When monoclinic AuAg₂K₃As₂ (space group C2/m, #12) ((001) biaxial strain, ε = -1.2%) is calculated with DFT-PBEsol, the mean electron mass is 0.19 m_e.
When Na2MnSnTe4 (space group P-4) is calculated with DFT-PBEsol, the net moment is 0.00 μB/atom.
When tetragonal SnZn₂Rh₄Fe (space group P4/mmm, #123) is calculated with DFT-HSE06 (remark: doubtful: it includes the strain energy of another functional's geometry), the energy of formation is -0.67 eV/atom.
As measured, InSb0.5As0.5 (alloy, zinc blende, F-43m) has a band gap of 0.11 eV (film, 5 K, magneto-infrared transmission). When hexagonal ordered InSb₀.₅As₀.₅ (space group P6̄m2, #187) is calculated with sX-LDA, the calculated band gap is 0.00 eV.
When tetragonal BiInAu₂ (space group P4/mmm, #123) is calculated with WC, the density of states within about 0.2 eV of the Fermi level is 0.440 states/eV per atom and the mean Fermi velocity is 9.882 10⁵ m/s.
When monoclinic Pb₃GeTeSSe₂ (space group C2/m, #12) is calculated with DFT-PBEsol (remark: doubtful: the gap is so narrow that the bands may be inverted), the hole mass (harmonic mean over directions) is 0.105 m_e.
When cubic CuCo₄Ta (space group F4̄3m, #216) is calculated with SevenNet-l3i5 (machine-learned potential), the volume is 12.2 Å³/atom.
We ran rVV10 on orthorhombic SnZnSeTe (space group Amm2, #38) and found that its energy of formation is -0.12 eV/atom.
When tetragonal Y₄Eu₄Ba (space group I4/mmm, #139) is calculated with DFT-PBEsol, the net moment is 3.34 μB/atom.
We ran DFT-r2SCAN on trigonal Zn₅Hg₃S₆Te₂ (space group P3m1, #156) (-0.5% uniaxial strain parallel to [0001]) and found that its lattice constant a is 4.083 Å, its lattice constant c is 26.66 Å, its density is 5.938 g/cm³, its mean distance to the nearest neighbour is 2.418 Å, its shortest distance from S to its first shell of neighbours is 2.298 Å and its longest distance from S to its first shell of neighbours is 2.555 Å.
We ran DFT (LDA) on tetragonal Ga₃Co₄Ru (space group P4/mmm, #123) (remark: doubtful) and found that its net moment is 0.09 μB/atom.
When rhombohedral PbRbBr₃ (space group R3̄c, #167) is calculated with GW (G₀W₀@PBE), the calculated smallest direct gap is 3.398 eV.
When tetragonal GaAgS₂ ((110) biaxial strain, ε = +0.8%) is calculated with DFT-r2SCAN, the hole mass (harmonic mean over directions) is 0.530 m_e, the energy relative to the unstrained cell is 0.830 meV/atom and the mean in-plane stress, positive in tension is 0.854 GPa.
When LuRu2GeC (space group Cmcm) is calculated with DFT-PBEsol, the energy of formation is -0.44 eV/atom.
We ran SCAN+rVV10 on monoclinic In₃GaP₃As (space group Pm, #6) and found that its energy of formation is -0.31 eV/atom.
When trigonal Hg₄Mg₂SSe₅ (space group P3m1, #156) ((0001) biaxial strain, ε = -2%) is calculated with SevenNet-l3i5 (machine-learned potential), the volume is 28.3 Å³/atom.